Computed values

With mBJ, we obtain for ordered Ge0.5Sn0.5O (P21/m) a calculated minimum vertical band gap of 2.566 eV.

With HSEsol, we obtain for Ga4Al4Sb3As5 (Pm) a calculated minimum vertical band gap of 0.891 eV.

With PBE0@PBE, we obtain for Pb2BaAs2O8 (P1) (biaxially strained by -1% in the (010) plane) a calculated minimum vertical band gap of 5.800 eV.

Calculations on Ga2AlAs2Sb (Imm2) (-1.5% uniaxial strain along [100]) with HSE06@PBE yield a calculated minimum vertical band gap of 1.054 eV.

Calculations on NaYAsBr (R3m) with r2SCAN yield a calculated minimum vertical band gap of 2.589 eV.

Calculations on HfSiO4 (P-421m) (at 5 GPa) with HSE06 yield a calculated minimum vertical band gap of 4.875 eV.

Calculations on ordered Si0.75Sn0.25 (P-4m2) (biaxially strained by +1.6% in the (001) plane, cell otherwise fixed) with HSE06@PBE yield a calculated minimum vertical band gap of 1.021 eV.

When unstrained InS (Pnnm) is measured, the smallest direct gap is 2.45 eV (single crystal, 290 K, electroreflectance). With HSE06@PBE, we obtain for InS (P-6m2) (on the lattice of InSe) a calculated minimum vertical band gap of 1.028 eV.

As measured, SnO2 (rutile, P42/mnm) has a band gap of 3.8 eV (powder, UV-vis-NIR diffuse reflectance). Calculations on anatase-type SnO2 (I41/amd) with PBE0 yield a calculated minimum vertical band gap of 4.438 eV.

Calculations on SrHF (F-43m) with PBEsol yield a calculated minimum vertical band gap of 4.553 eV.

Calculations on ordered SnS1.5Se0.5 (P3m1) (biaxially strained by +1% in the (0001) plane, cell otherwise fixed) with optB88-vdW yield a calculated minimum vertical band gap of 0.763 eV.

Calculations on AlGa2B3N6 (P3m1) with GW (G₀W₀@PBEsol) yield a calculated minimum vertical band gap of 4.097 eV.